DFT results

r²SCAN with HSE06 band edges gives a nitrogen substitutional on oxygen in SrSnV2O8 [C2/c] (Wyckoff site 8f, x = 0.23, y = 0.23, z = 0.21) (remark: further charges may be stable) a number of unpaired electrons (q = +3) of 0.00, a number of unpaired electrons (q = +2) of 1, a number of unpaired electrons (q = 0) of 1 and a number of unpaired electrons (q = -1) of 0.00. r²SCAN+rVV10 with HSE06 band edges gives P vacancy in Sr5P8 [C2/m] (site 4i at 0.45 0 0.34) a number of unpaired electrons (q = +1) of 0.00, a number of unpaired electrons (q = 0) of 1 and a number of unpaired electrons (q = -1) of 0.00. HSE06 gives the (001) surface of CsUVO6 [P21/c] (ending in O over V, from the bulk band edges) an E_vac − E_VBM of 7.94 eV. HSE06 gives Y on Ca's site next to Y on Ca's site in CaF2 [Fm-3m] (remark: the host may rearrange around Y_Ca–Y_Ca(-2); the host may rearrange around Y_Ca(-1)) a pairing energy for EF at the CBM (energy cost of separating the pair) of 0.45 eV. r²SCAN+U gives Ni2Si(P2O7)2 [C2/c] a cell volume per atom of 11.8 Å3/atom. Experimentally, Ni2Si(P2O7)2 (C2/c) has a volume of 11.64 Å³/atom (295 K, diffraction). HSE06 predicts that a carbon-on-aluminum antisite in Al5C3N [P6_3/mmc] (Wyckoff 4f, x = 1/3, y = 2/3, z = 0.05) has an E(+1/-1) - E_VBM of 1.85 eV and an E_CBM - E(+1/-1) of 0.47 eV. r²SCAN with HSE06 band edges gives Pt vacancy in Na4Pt3TiO8 [C2/m] (site 4e at 0.25 0.25 0, in the growth that favours it most) (remark: further charges may be stable) a formation energy E_f of the defect with charge -1 for a Fermi level at the top of the valence band of 1.31 eV and a formation energy E_f of the defect with charge -2 for a Fermi level at the top of the valence band of 2.43 eV. r2SCAN gives the (001) facet of TaNb2Ir [P4_2/mmc] (terminated by half a layer of Ta over Nb2Ir) a work function φ of 4.16 eV. r²SCAN with HSE06 band edges gives a titanium-site vacancy in tetragonal BaTiO3 [P4mm] (remark: By its imaginary polar vibration the perfect crystal would distort at 0 K, and these numbers are for the undistorted form) an E(+1/-4) - E_VBM of 0.94 eV and an E_CBM - E(+1/-4) of 2.38 eV. r2SCAN predicts that paramelaconite (Cu4O3) has a hull distance of 13 meV atom⁻¹, a crystal binding energy relative to isolated atoms of 4.09 eV/atom and a D_calc of 6.06 g/cm3. In the lab, it shows a density of 6.04 g/cm³ (paramelaconite, tetragonal). r²SCAN with HSE06 band edges gives Li on Dy's site in Li3DySb2 [P-3m1] (in the growth that favours it most) (remark: further charges may be stable) a formation energy E_f of the defect with charge 0 for a Fermi level at the top of the valence band of 0.29 eV, a formation energy E_f of the defect with charge -1 for a Fermi level at the top of the valence band of 0.29 eV and a formation energy E_f of the defect with charge -2 for a Fermi level at the top of the valence band of 0.32 eV. r²SCAN with HSE06 band edges gives a selenium substitutional on chlorine in antiperovskite Na3OCl (remark: further charges may be stable) an E(0/-1) - E_VBM of 1.39 eV and an E_CBM - E(0/-1) of 2.20 eV. HSE06 predicts that a native sulfur interstitial in KCuS [Pnma] (remark: further charges may be stable) has an E(0/-1) - E_VBM of 1.41 eV, an E_CBM - E(0/-1) of 1.53 eV, an E(-1/-2) - E_VBM of 2.51 eV and an E_CBM - E(-1/-2) of 0.43 eV. r²SCAN with HSE06 band edges gives a cadmium-site vacancy in Cd2ZnS3 [Imm2] (remark: further charges may be stable) an emission FWHM at room temperature for electron capture in charge state -1 of 0.39 eV. DD-RSH-CAM gives a bromine-site vacancy in Hg2As3Br [C2/c] an E(+1/0) - E_VBM of 1.45 eV and an E_CBM - E(+1/0) of 0.01 eV. r²SCAN+rVV10 gives Sb4Te3Se3 [Cm] an E_exfol of 19.2 meV Å⁻², an exfoliation energy per atom of 57 meV atom⁻¹ and a vacuum level difference between the two sides of the monolayer of 0.23 eV.